DFT results

* defect chalcopyrite ZnIn<sub>2</sub>Se<sub>4</sub>: PBE+D3(BJ) average volume per atom 27 Å³ per atom; vs measured: volume = 26.60 Å³/atom (diffraction)
* ZrSi<sub>2</sub>N<sub>4</sub> (space group Pm): PBE unit-cell edge length a 7.857 Å, length of lattice vector b 3.087 Å, c lattice constant 7.864 Å, D<sub>calc</sub> 3.881 g/cm3, mean nearest-neighbour distance 1.801 Å, β (conventional cell) 114.1 deg
* Mo₃ReS₇Se (space group P3m1, #156), +1% isotropic strain within the (0001) plane: PBE+D3(BJ) ε<sub>⊥</sub> (normal to the (0001) plane) -0.392 %
* YAg<sub>2</sub> (space group I4/mmm): PBE formation energy per atom -0.3 eV/atom; vs measured: formation enthalpy = -79.8 kJ/mol (high-temperature direct synthesis calorimetry)
* ordered Ba<sub>0.5</sub>Ca<sub>0.5</sub>TiO<sub>3</sub> (space group P4/mmm), +0.5% strain applied along the [110] axis: r²SCAN strain energy per atom 0.233 meV/atom, axial stress under uniaxial loading (tensile positive) 1.487 GPa
* ScNbO<sub>4</sub> (space group P-4m2): GW (G0W0@PBE) calculated minimum direct band gap 3.277 eV; vs measured: ScNbO4 (monoclinic wolframite-type, P2/c): band gap = 4.8 eV (powder, UV-vis diffuse reflectance)
* BiSeBr (space group Pnma): LDA calculated electronic band gap 1.4 eV; vs measured: optical gap = 1.5 eV (light polarised E parallel to c)
* Zr<sub>2</sub>Al (space group I4/mcm), (001)-plane biaxial strain: +1%: r²SCAN average volume per atom 21 Å³ per atom
* ordered W<sub>0.5</sub>Mo<sub>0.5</sub>Se<sub>2</sub> (space group Pmma), (100)-plane biaxial strain: +1%: PBE+D3(BJ) longest W bond length in the first coordination shell 2.538 Å, ε<sub>⊥</sub> (normal to the (100) plane) -0.386 %
* ordered Ge<sub>0.75</sub>Si<sub>0.25</sub> (space group Cm): PBE unit-cell edge length a 13.31 Å, length of lattice vector b 4.021 Å, c lattice constant 11.34 Å, D<sub>calc</sub> 4.462 g/cm3, mean nearest-neighbour distance 2.441 Å, β (conventional cell) 115.2 deg
* PbGeAs2 (space group R3m): PBE D(E) averaged from about 0.2 eV below to about 0.2 eV above E<sub>F</sub> 0.152 states/eV per atom, average electron speed at the Fermi level 3.316 10⁵ m/s
* ordered PbZr<sub>0.5</sub>Ti<sub>0.5</sub>O<sub>3</sub> (space group P4mm), (110)-plane biaxial strain: -1.2%: PBEsol calculated minimum direct band gap 2.765 eV
* RbAu (space group Pm-3m), same cell size and shape as CsAu: r²SCAN (remark: without LO-TO splitting) highest-frequency Γ mode without LO–TO splitting 52 cm^-1
* Ni<sub>3</sub>Cu<sub>3</sub>Sn<sub>2</sub> (space group Pm): PBE unit-cell edge length a 5.363 Å, length of lattice vector b 4.318 Å, c lattice constant 5.409 Å, D<sub>calc</sub> 9.147 g/cm3, mean nearest-neighbour distance 2.579 Å, β (conventional cell) 118.9 deg
* CoCd (space group P-6m2): PBEsol total magnetic moment per atom 0.7 Bohr magnetons per atom
* WO<sub>3</sub> (space group P4/nmm), (110)-plane biaxial strain: -4.5%: PBEsol strain energy per atom 111.1 meV/atom, average in-plane stress (tensile positive) -32.66 GPa
* hexagonal Ge<sub>2</sub>Sb<sub>2</sub>Te<sub>5</sub>: HSE06 calculated minimum direct band gap 0.645 eV; vs measured: optical gap = 0.5 eV (hexagonal)
* Ce<sub>3</sub>HfO<sub>8</sub> (space group P4/mmm): PBE (remark: doubtful) directional harmonic mean hole mass ⟨1/m<sub>h</sub>*⟩⁻¹ 1.520 m_e
* SbFeSe<sub>3</sub> (space group R3c): PBEsol formation energy per atom -0.2 eV/atom
* Li2ClBr (space group R-3m): TASK calculated minimum direct band gap 8.053 eV
* Nb3W3PtAl (space group R3): WC D(E) averaged from about 0.2 eV below to about 0.2 eV above E<sub>F</sub> 1.171 states/eV per atom
* Ag<sub>2</sub>In<sub>2</sub>Bi (space group Cm): PBEsol formation energy per atom 0.1 eV/atom
* zinc-blende GaP (space group F-43m), +1.2% biaxial strain in the (001) plane: MACE-MPA-0 (machine-learned potential) average volume per atom 21 Å³ per atom; vs measured: unstrained GaP (F-43m): volume = 20.24 Å³/atom (diffraction)
* Sr<sub>2</sub>TiVO<sub>6</sub> (space group P4/mmm), +1.5% shear deformation between [100] and [001]: PET-OMat-S (machine-learned potential) strain energy per atom 0.862 meV/atom, stress in shear 1.516 GPa
* SiAs<sub>2</sub>CSe<sub>5</sub> (space group P3m1): rev-vdW-DF2 average volume per atom 20 Å³ per atom
* AuNiO<sub>2</sub> (space group P6<sub>3</sub>/mmc), +3% strain applied along the [1-100] axis: LDA total magnetic moment per atom 0.1 Bohr magnetons per atom
* SnSi<sub>2</sub>C<sub>3</sub> (space group Cm), (001)-plane biaxial strain: +1.5%: PBE m<sub>e</sub>* 0.32 m_e
* cubic perovskite PbSnO<sub>3</sub>, structure relaxed from Pmmm at 4 GPa: PBEsol unit-cell edge length a 4.038 Å, D<sub>calc</sub> 9.430 g/cm3, mean nearest-neighbour distance 2.186 Å, minimum Pb–neighbor distance d<sub>min</sub> 2.855 Å; vs measured: PbSnO3 (phase not stated) at ambient pressure: density = 8.1 g/cm³
* Mg3Al2N4 (space group C2/c): PBEsol (remark: without LO-TO splitting) highest-frequency Γ mode without LO–TO splitting 783 cm^-1
* TiBiFe₂O₆ (space group R3, #146), uniaxial strain ∥ [11̄00]: +2.4%, transverse dimensions constant: PBEsol (remark: not the ground state; doubtful: the result may have an error that comes from the set-up or the analysis) longest Fe bond length in the first coordination shell 2.223 Å
* Al₂ScBiO₆ (space group R3, #146), keeping the BiFeAl₂O₆ lattice: PBEsol mean nearest-neighbour distance 1.945 Å, average Sc-site bond length (6 nearest neighbors) 2.139 Å
* K<sub>2</sub>AuPCl<sub>6</sub> (space group Fm-3m): PBEsol formation energy per atom -1.0 eV/atom